Crystal	Symmetry	Case	Method	Remark	Result	lab value
γ-Ge3N4	Fd-3m	+3% uniaxial strain along [111]	r²SCAN	without LO-TO splitting	highest zone-center phonon frequency 826 cm⁻¹	unstrained Ge3N4 (Fd-3m): highest zone-centre phonon = 856 cm⁻¹ (powder, Raman spectroscopy)
Rb2CuAuC4	Pmmm, no. 47	at 1 GPa	HSE	-	theoretical band gap 2.95 eV	-
ZrCu2In	Fm-3m, no. 225	-	PET-OMAD-S (machine-learned potential)	-	shear modulus (Hill average) 46.66 GPa; Young's modulus (Hill average) 123.9 GPa; elastic constant C11 157.1 GPa; elastic constant C12 101.0 GPa; elastic constant C44 65.62 GPa; Poisson's ratio (Hill average) 0.328	-
TaMoN2	P321, no. 150	-	GGA-PBEsol	doubtful	resistivity from phonons at 300 K (in the basal plane) 149.9 μΩ cm; resistivity from phonons at 300 K (along c) 111.4 μΩ cm; electron-phonon coupling constant λ 1.043; electrons' mean free path at 300 K 1.380 nm	-
TiNbMoCu	F-43m, no. 216	-0.5% biaxial strain in the (001) plane	AM05	-	volume 15.1 Å³ per atom	-
HfZrS2Te2	P-3m1	+1.5% biaxial strain in the (0001) plane, other dimensions held	rVV10	-	theoretical band gap 0.00 eV	-
ZrTiAg	I4mm	-2% uniaxial strain along [100]	GGA-PBEsol	-	volume 18.4 Å³ per atom	-
SrIn4	I4/mmm, no. 139	on the lattice of KIn4	GGA-PBEsol	-	density of states within about 0.2 eV of the Fermi level 0.349 states/eV per atom; Drude plasma energy (mean over directions) 4.622 eV; Drude plasma energy (in the basal plane) 5.156 eV; Drude plasma energy (along c) 3.305 eV; resistivity times mean free path, ρλ (mean over directions) 20.71 10⁻¹⁶ Ω m²; resistivity times mean free path, ρλ (in the basal plane) 17.41 10⁻¹⁶ Ω m²	-
Na2LiSbS4	P-42m, no. 111	-	TM	-	theoretical band gap 2.92 eV	-
ordered AlP0.6Sb0.4	Imm2, no. 44	-	PET-OMAD-S (machine-learned potential)	-	lowest optical phonon at the zone centre (negative if imaginary) 54.65 cm⁻¹; mean lattice thermal conductivity at 300 K 18.60 W/(m K); mean lattice thermal conductivity at 300 K with a single isotope of each element 18.79 W/(m K)	-
dehydroxylated pyrophyllite (Al2Si4O11)	-	-	r2SCAN+D3(BJ)	-	formation energy -3.08 eV per atom	-
KNaMgSiS4	I222	-	r2SCAN+D3(BJ)-ATM	-	volume 21.5 Å³ per atom	-
HfZrCoNi	Amm2, no. 38	-1% biaxial strain in the (001) plane	r²SCAN	-	density of states within about 0.2 eV of the Fermi level 0.766 states/eV per atom; mean Fermi velocity 3.020 10⁵ m/s; energy relative to the unstrained cell 1.621 meV/atom; mean in-plane stress, positive in tension -1.746 GPa	-
ordered Sc0.2Al0.8N	I-4m2, no. 119	-	DFT-LDA	-	theoretical smallest direct gap 2.517 eV	Sc0.2Al0.8N (alloy, P63mc): band gap = 5.0 eV (film, absorption edge from spectroscopic ellipsometry)
CsRbTeF6	P3, no. 143	+1% biaxial strain in the (0001) plane	vdW-DF3-opt1	-	energy relative to the unstrained cell 0.160 meV/atom; mean in-plane stress, positive in tension 0.139 GPa	-
Bi4Se2S	R-3m	at 1.5 GPa	GFN1-xTB (tight binding)	-	volume 26.1 Å³ per atom	-
cubic cesium cadmium trichloride	Pm-3m, no. 221	-	GGA-PBEsol	-	bulk modulus 36 GPa	-
Ba2CaNbO6	C2/m, no. 12	-4.5% uniaxial strain along [100], other dimensions held	HISS	-	density of states within about 0.2 eV of the Fermi level 0.567 states/eV per atom; energy relative to the unstrained cell 16.63 meV/atom; uniaxial stress, positive in tension -9.195 GPa	-
BaCaIn2Al2Te8	P422	-3% biaxial strain in the (001) plane, other dimensions held	r²SCAN	-	mean distance to the nearest neighbour 2.779 Å; shortest distance from In to its first shell of neighbours 2.796 Å; longest distance from In to its first shell of neighbours 2.796 Å	-
BaMnGe	P4/nmm, no. 129	-3% biaxial strain in the (100) plane	PBEsol+SOC	-	density of states within about 0.2 eV of the Fermi level 1.019 states/eV per atom; largest spin moment on one atom 3.397 μB; largest orbital moment on one atom, in size 0.019 μB	unstrained BaMnGe (P4/nmm): ordered moment = 3.7 μB (powder, for Mn, neutron diffraction)
LaRh2PtB	P4/mmm	-	rev-vdW-DF2	-	elastic constant C33 317.0 GPa; elastic constant C44 31.58 GPa; Poisson's ratio (Hill average) 0.362; longitudinal speed of sound in a polycrystal 4.646 km/s; transverse speed of sound in a polycrystal 2.159 km/s; elastic Debye temperature 288.1 K	-
Sc4InAlN6	Amm2, no. 38	-	r²SCAN	-	formation energy -1.59 eV per atom	-
Ga2AlN3	I-4m2, no. 119	at 10 GPa	GGA-PBEsol	-	theoretical smallest direct gap 2.736 eV	Ga2AlN3 (alloy, P63mc): band gap = 4.09 eV (film, photoluminescence peak)
ZnAl2SnBi4	I-42m, no. 121	-	GGA-PBEsol	-	bulk modulus 41 GPa	-
gallium antimonate	C2/m, no. 12	-	SCAN+rVV10	doubtful: it includes the strain energy of another functional's geometry	formation energy -1.73 eV per atom	-
ordered LiMg0.5Zn0.5H3	R3, no. 146	at 6 GPa	GGA-PBEsol	without LO-TO splitting	highest zone-center phonon frequency 1532 cm⁻¹	-
RuRh4Ga5	P4/mmm, no. 123	-	HSE	-	elastic constant C33 362.1 GPa; elastic constant C44 91.13 GPa; Poisson's ratio (Hill average) 0.306; longitudinal speed of sound in a polycrystal 5.687 km/s; transverse speed of sound in a polycrystal 3.007 km/s; elastic Debye temperature 420.8 K	-
Li2CsCl3	Immm	-	HSE	without LO-TO splitting	highest zone-center phonon frequency 346 cm⁻¹	-
HfTiV4	F-43m	-	HSE	-	volume 15.3 Å³ per atom	-
RuRhZnSn	F-43m, no. 216	-	SOGGA11	-	volume 15.5 Å³ per atom	-
In5N2AsSb2	R3m, no. 160	-	vdW-DF	doubtful: it includes the strain energy of another functional's geometry	formation energy 0.22 eV per atom	-
tellurium(IV) oxide	Fdd2, no. 43	-	r²SCAN	-	volume 15.8 Å³ per atom	TeO2 (P41212): volume = 14.66 Å³/atom (diffraction)